Ge2TeSe (space group Pm) by PBEsol → Debye temperature (elastic) 255.0 K
monoclinic GeSSeSn (space group Pm, monoclinic), two-dimensional (2D) nanosheet, thickness 1 layer by rev-vdW-DF2 (remark: doubtful) → CBM depth below vacuum 4.0 eV
monoclinic zirconium tantalum carbide (ZrTa4C5) (space group C2/m, monoclinic), O_i^{0} center, 30-atom simulation cell by PBE → density of states N(E) averaged over approximately E_F ± 0.4 eV 0.275 states/eV per atom
trigonal rubidium lithium hydride (RbLi2H3) (space group P-3m1, trigonal), (11-20) facet, d_slab = 6.7 Å by HSE06 (remark: doubtful: the cells may differ in a second way, such as a distortion that only some of them made, so their differences needn't come from the stated change) → calculated minimum direct band gap 3.353 eV
matlockite-type BaClF (space group P4/nmm, tetragonal) by PBEsol → a 4.358 angstrom, unit-cell edge length c 7.186 angstrom [measured: a = 4.394 Å]
K4Ta3NbS12 (space group R3m) by AM05 (remark: doubtful: it includes the strain energy of another functional's geometry) → enthalpy of mixing ΔH_mix from the R3m end members KNbS3 and KTaS3 -0.243 meV per atom
cubic lead germanide (PbGe) (space group F-43m, cubic), As_Ge center, substituted fraction x = 1/16 by SevenNet-0 (machine-learned potential) → substitution energy E_sub -0.5 eV
InTe (indium monotelluride), V_In^{0} center in a sheet, 36-atom simulation cell by HSE06+D3(BJ) → ionisation energy 5.7 eV
1T-tin disulfide, two-dimensional (2D) nanosheet, number of layers: 4 by HSE06@PBE → calculated minimum direct band gap 2.493 eV [measured: bulk SnS2 (CdI2 type (C6), P-3m1): smallest direct gap = 2.88 eV (direct transition, optical absorption)]
trigonal scandium copper silicide (ScCuSi) (space group P31m, trigonal), Ta_Sc center, substituted fraction x = 1/9 by SevenNet-l3i5 (machine-learned potential) → substitution energy E_sub 0.8 eV
fcc copper, V_Cu^{0} center, supercell size: 27 atoms, reference: pure elements by PET-MAD-S 1.6 (machine-learned potential) → E_form 1.2 eV [measured: Cu (Fm-3m): vacancy formation energy = 1.17 eV (monovacancy, trapping model analysis, positron annihilation)]
rhombohedral GaTe (gallium telluride) (space group R3m, rhombohedral), two-dimensional (2D) nanosheet, number of layers: 3 by PBE+D3(BJ) → cleaving energy 0.3 J m-2